{"compound": "AlGaAsSb", "space_group": "P3m1, No. 156", "system": "biaxially strained by -1.5% in the (0001) plane", "method": "DFT-PBE", "volume [A^3/atom]": 26.4}
{"compound": "MoWSe₄", "space_group": "P-6m2, No. 187", "system": "biaxially strained by +1% in the (0001) plane", "method": "GFN1-xTB (tight binding)", "volume [A^3/atom]": 19.7}
{"compound": "YSi₂TaO₈", "space_group": "I-4m2, No. 119", "method": "MACE-MPA-0 (machine-learned potential)", "volume [A^3/atom]": 11.4}
{"compound": "zinc-blende ZnS", "space_group": "F-43m, No. 216", "system": "+1.5% strain applied along the [111] axis", "measured": "unstrained ZnS (F-43m): volume 19.78 Å³/atom (diffraction)", "method": "MACE-MPA-0 (machine-learned potential)", "volume [A^3/atom]": 20.4}
{"compound": "Ni₇Si₄", "space_group": "P-6m2, No. 187", "system": "biaxially strained by -0.5% in the (0001) plane", "method": "MACE-MPA-0 (machine-learned potential)", "volume [A^3/atom]": 11.5}
{"compound": "PbZrSr₂O₆", "space_group": "P4/mmm, No. 123", "method": "DFT-PBE", "volume [A^3/atom]": 15.3}
{"compound": "cubic HfO2", "space_group": "Fm-3m", "measured": "volume 11.15 Å³/atom (diffraction)", "method": "LAK", "volume [A^3/atom]": 10.9}
{"compound": "CuLaNCl", "space_group": "R3m, No. 160", "method": "DFT-PBE", "volume [A^3/atom]": 23.4}
{"compound": "W₂SSe₃", "space_group": "P2/m, No. 10", "method": "MACE-MPA-0+D3(BJ) (machine-learned potential)", "volume [A^3/atom]": 19.7}
{"compound": "NaTl-type ZnLi", "space_group": "Fd-3m, No. 227", "measured": "volume 15.14 Å³/atom (diffraction)", "method": "DFT-PBEsol", "volume [A^3/atom]": 13.8}
{"compound": "SnSiO4", "space_group": "P2", "system": "-0.75% uniaxial strain along [010]", "method": "PET-OMat-S (machine-learned potential)", "volume [A^3/atom]": 15.7}
{"compound": "Ru₂Sc₂AsP", "space_group": "P-6, No. 174", "method": "DFT (LDA)", "volume [A^3/atom]": 14.9}
{"compound": "SnIn₃Ag₃Sb", "space_group": "Pmm2, No. 25", "method": "DFT-PBEsol", "volume [A^3/atom]": 23.0}
{"compound": "Nb2ZrTiO8", "space_group": "Pmm2", "method": "PET-OMat-S (machine-learned potential)", "volume [A^3/atom]": 10.9}
{"compound": "PbSb2O6-type SrSb₂O₆", "system": "-2% strain applied along the [0001] axis", "measured": "unstrained SrSb2O6 (P-31m): volume 14.35 Å³/atom (294 K, diffraction)", "method": "PBE+D3(BJ)", "volume [A^3/atom]": 15.0}
{"compound": "Ge2Si", "space_group": "Pmn21", "system": "-4.5% uniaxial strain along [001]", "method": "GFN1-xTB (tight binding)", "volume [A^3/atom]": 23.2}